Calculated properties

IrB in Pnma / MACE-MPA-0 (machine-learned potential) / average volume per atom: 11.1 Å^3/atom
orthorhombic ZnGa2O4 in No. 63 / HISS / lowest Γ-point phonon frequency excluding acoustic modes (imaginary reported as negative): -40.70 cm-1
monoclinic InAl3Ga3P4Sb3 in No. 8, (001) biaxial strain, ε = -1.5% / LDA / calculated band gap E_g: 0.29 eV
orthorhombic TeSe3O8 in No. 40 / r2SCAN+D3(BJ) / m_e*: 0.70 m₀
Hf2Au3 in P4/nmm / MACE-MPA-0 (machine-learned potential) / average volume per atom: 18.9 Å^3/atom
rhombohedral CdHg4S3Te2 in No. 160, with the lattice vectors of MgHg4S3Te2 / PET-MAD-S 1.6 (machine-learned potential) (remark: without LO-TO splitting) / highest optical phonon frequency at Γ: 272 cm-1
hexagonal Y3NiAl3Ge2 in No. 189 / r2SCAN / average volume per atom: 19.3 Å^3/atom; vs lab value: volume 19.31 Å³/atom (diffraction)
Sc2Ge in P63/mmc / SevenNet-l3i5 (machine-learned potential) / isotropic shear modulus μ (Hill approximation): 10.30 GPa / Young's modulus (Voigt–Reuss–Hill average): 29.56 GPa / elastic stiffness c11: 104.4 GPa / elastic stiffness c12: 101.6 GPa / elastic stiffness c13: 43.40 GPa / elastic stiffness c33: 104.7 GPa
InGa4AlP6 in P3m1 / HSE06 (remark: without LO-TO splitting) / highest optical phonon frequency at Γ: 466 cm-1
cubic LiRhIn2 in No. 225 / r2SCAN (remark: doubtful: two programs disagree under PBEsol) / bulk resistivity at room temperature: 8.7 μΩ cm
monoclinic TaWGe2 in No. 6 / HSE06 / average volume per atom: 16.5 Å^3/atom
orthorhombic PdSe2F in No. 20, uniaxial strain ε = +3% along [100] / r2SCAN-L / density of electronic states g(E) within roughly 0.2 eV on either side of the Fermi level: 0.527 states/eV per atom / E_strain: 1.557 meV atom⁻¹ / σ_uniaxial (tensile > 0): 1.012 GPa
cubic HgO2 in No. 205 / BEEF-vdW / average volume per atom: 15.1 Å^3/atom; vs lab value: HgO2 (Pbca): volume 14.62 Å³/atom (diffraction)
tetragonal HfZrRu2Bi2 in No. 115 / HSE06 / ΔE_f: -0.39 eV/atom
Nb2TiSnS8 in P-1, +3% uniaxial strain along [001], other dimensions held / r2SCAN+D3(BJ) (remark: without LO-TO splitting) / highest optical phonon frequency at Γ: 338 cm-1
cubic Zr3AlC in No. 221 / r2SCAN / ΔE_f: -0.64 eV/atom
monoclinic Cu2CdSiO4 in No. 12 / PBE0 / calculated minimum direct energy gap: 3.466 eV / isotropic shear modulus μ (Hill approximation): 51.22 GPa / Young's modulus (Voigt–Reuss–Hill average): 138.0 GPa / VRH Poisson's ratio: 0.347 / polycrystalline P-wave velocity: 6.077 km s⁻¹ / v_t (polycrystal): 2.943 km s⁻¹
hexagonal Rb2NaP in No. 194, (0001) biaxial strain, ε = +1.5% / r2SCAN / lowest Γ-point phonon frequency excluding acoustic modes (imaginary reported as negative): 52.15 cm-1
AlTiSiN in P63mc / PBEsol / average volume per atom: 11.9 Å^3/atom
cubic V4GeTe8 in No. 216 / PBEsol / ΔE_f: -0.29 eV/atom
D022 VNi3 / HSE06 / calculated band gap E_g: 0.00 eV
monoclinic CuAg2C3N3S3 in No. 8, (001) biaxial strain, ε = +3.6% / BEEF-vdW / average volume per atom: 23.3 Å^3/atom
rhombohedral InGa4P3As2 in No. 160, uniaxial strain ε = +1.5% along [11-20] / r2SCAN+rVV10 / E_strain: 1.855 meV atom⁻¹ / σ_uniaxial (tensile > 0): 1.778 GPa
orthorhombic In3VO4 in No. 44 / r2SCAN / directionally averaged hole effective mass (harmonic mean): 0.378 m₀
rhombohedral Ca2Au3Si in No. 166 / MACE-MPA-0 (machine-learned potential) / isotropic shear modulus μ (Hill approximation): 23.97 GPa / Young's modulus (Voigt–Reuss–Hill average): 64.81 GPa / elastic stiffness c11: 108.6 GPa / elastic stiffness c12: 59.66 GPa / elastic stiffness c13: 51.50 GPa / elastic stiffness c33: 114.2 GPa
pyrite-type MgO2 / MS-PBEl / average volume per atom: 9.7 Å^3/atom
monoclinic CdInGaSe2Te2 in No. 5, P = 3 GPa / HISS / calculated band gap E_g: 2.20 eV
rhombohedral Ba3Ca3Bi2SbH3 in No. 155, P = 2 GPa / HSE03 / calculated minimum direct energy gap: 0.961 eV
rhombohedral MoAl5 in No. 167 / AM05 (remark: doubtful: it includes the strain energy of another functional's geometry) / ΔE_f: -0.23 eV/atom
rhombohedral Sc2NO in No. 166 / r2SCAN / ΔE_f: -2.79 eV/atom
trigonal MgPb3Sn2Se6 in No. 156, under +5.4% shear between [11-20] and [1-100] / r2SCAN (remark: doubtful: the cells may differ in a second way, such as a distortion that only some of them made, so their differences needn't come from the stated change) / average nearest-neighbor distance: 2.882 angstrom / d_max from Mg to its first coordination shell: 3.149 angstrom
tetragonal ZrCu5Sb in No. 123 / PET-MAD-S 1.6 (machine-learned potential) (remark: doubtful: it relaxed to a cell whose proportions differ from the given one's by over 8%) / average volume per atom: 16.1 Å^3/atom